Computed values

1. ordered Sn₀.₁Ge₀.₃Si₀.₆ [No. 160], -1.2% biaxial strain in the (0001) plane: MACE-MPA-0 (machine-learned potential) volume 22 A^3/atom
2. Ti₃Mo [No. 63]: BEEF-vdW volume 17 A^3/atom
3. V₃Cr₂ [No. 69]: PET-OMat-S (machine-learned potential) volume 13 A^3/atom
4. La₂CdCu [No. 38]: PET-OMat-S (machine-learned potential) volume 28 A^3/atom
5. Zr₄Ta₄Ag₃Au [No. 107]: PET-OMAD-S (machine-learned potential) volume 19 A^3/atom
6. NbCuNi₆ [No. 65], at 4 GPa: DFT (r2SCAN) volume 11 A^3/atom
7. LaCu₂BiO₂Te₂ [No. 99]: hybrid DFT (HSE06) volume 20 A^3/atom
8. Co2CrS4 [P-42m]: r²SCAN+rVV10 (remark: doubtful) volume 19 A^3/atom
9. 1T-ZrTe₂, +1% uniaxial strain along [11-20]: BEEF-vdW volume 32 A^3/atom
10. Pt2CuAl [Pmmm]: hybrid DFT (HSE06) volume 14 A^3/atom
11. MgCu6In [P-6m2]: DFT (r2SCAN) volume 13 A^3/atom
12. LiAgAl₂Se₃Te [No. 1]: PET-OMAD-S (machine-learned potential) volume 25 A^3/atom
13. rhombohedral Al4C3 [R-3m]: DFT-PBEsol volume 11 A^3/atom; vs experiment: volume 11.42 Å³/atom (diffraction)
14. Ba₂Y₂O₅ [No. 12], -1.5% uniaxial strain along [100]: DFT-PBEsol volume 17 A^3/atom
15. Li2Ca4PNSe2 [I4/mmm]: MACE-MPA-0 (machine-learned potential) volume 22 A^3/atom
16. Ti₂CuGe [No. 123], +1% biaxial strain in the (001) plane: DFT-PBEsol volume 14 A^3/atom
17. Ba₃Y [No. 187]: DFT-PBEsol volume 47 A^3/atom
18. Sc3Cu4Si2 [P-62m]: DFT (r2SCAN) volume 15 A^3/atom
19. LaPtNiGa [No. 160]: PET-OMat-S (machine-learned potential) volume 20 A^3/atom
20. AuPbBi [No. 216]: PBEsol+SOC volume 28 A^3/atom
21. ZrTaFe2 [P4/mmm]: hybrid DFT (HSE06) (remark: doubtful) volume 17 A^3/atom
22. LuOBr [No. 129]: HSE06+D3(BJ) volume 19 A^3/atom; vs experiment: volume 19.73 Å³/atom (293 K, diffraction)
23. SrRu₂S₄O₂ [No. 5], -1% biaxial strain in the (001) plane: MACE-MPA-0 (machine-learned potential) (remark: doubtful: it relaxed to a cell whose proportions differ from the given one's by over 8%) volume 19 A^3/atom
24. In4Se3S [R3m], +0.5% uniaxial strain along [11-20]: HSE06+D3(BJ) volume 27 A^3/atom
25. Al₃PAs₂ [No. 186]: GFN1-xTB (tight binding) volume 22 A^3/atom
26. InAl4SbAs4 [Imm2]: DFT (r2SCAN) volume 25 A^3/atom
27. Mg₂Zr₂Al [No. 139]: rev-vdW-DF2 volume 21 A^3/atom
28. Sc₃SeS₂ [No. 71]: DFT (r2SCAN) volume 19 A^3/atom
29. ZrSi2CGe2 [Imm2], -3% biaxial strain in the (100) plane: DFT-PBEsol volume 18 A^3/atom
30. RbK₃SeSO₆ [No. 156]: r²SCAN+D3(BJ) volume 19 A^3/atom
31. CS₂ [No. 64], at 6 GPa: rev-vdW-DF2 volume 18 A^3/atom
32. Nb₂VN₃ [No. 38]: hybrid DFT (HSE06) volume 10 A^3/atom